Computed values

Q: What does r2SCAN give for hexagonal KSrCO3F in P-6m2 (-1% biaxial strain in the (0001) plane)?
A: The lattice parameter a is 5.200 angstrom, the c-axis length is 4.732 angstrom, the ρ is 3.083 g/cm³, the mean nearest-neighbor separation is 1.832 angstrom, the shortest center-to-vertex distance in the K coordination polyhedron is 2.918 angstrom and the longest K bond length in the first coordination shell is 3.002 angstrom.
Measurements on unstrained KSrCO3F (P-6m2) find a = 5.26, c = 4.696 Å.